Formula  Symmetry  System  Functional  Remark  Result  expt.
VSnS4  -  atomically thin sheet, isotropic in-plane strain of -0.75%  PBEsol  -  mean distance to the closest neighbouring atom 2.391 Å; thickness d from the bottommost to the topmost atom 2.891 Å; shortest S–neighbor distance in the first coordination shell 2.349 Å; d_max from S to its first coordination shell 2.570 Å  -
In2Ga2SSe3  R3m  +1.6% biaxial strain in the (0001) plane  PBE+D3(BJ)  -  lattice parameter a 3.913 Å; lattice constant c 47.89 Å; density ρ 5.005 g/cc; mean distance to the closest neighbouring atom 2.557 Å; shortest Se–neighbor distance in the first coordination shell 2.520 Å; d_max from Se to its first coordination shell 2.634 Å  -
Ti3C2Si  P6_3/mmc, no. 194  -3% (0001) biaxial strain  CHGNet 0.3.0 (machine-learned potential)  -  atomic volume 11.7 Å3/atom  unstrained Ti3C2Si (P63/mmc): volume 11.89 Å³/atom (diffraction)
ordered Cd0.5Zn0.5Se  P3m1, no. 156  -  PBEsol  -  atomic volume 25.1 Å3/atom  -
Si7Ge  P-43m  -  B3LYP  -  computed electronic band gap 1.59 eV  -
NbVO5  Cm, no. 8  -  mBJ  doubtful  average electron effective mass 3.38 mₑ  -
MnCoPd2  Pmmm  -0.5% uniaxial strain along [001]  PBE  -  density of states within about 0.2 eV of the Fermi energy 0.810 states/eV per atom; mean Fermi speed 3.142 10⁵ m/s; spin polarization near E_F -61.00 %; largest on-site spin moment 3.612 Bohr magnetons; E(ε) − E(0) 0.208 meV/atom; applied uniaxial stress (σ > 0 for tension) -1.079 GPa  -
ordered Ge0.9375Si0.0625  Pm, no. 6  under an applied pressure of 3 GPa  GFN1-xTB (tight binding)  -  atomic volume 23.2 Å3/atom  -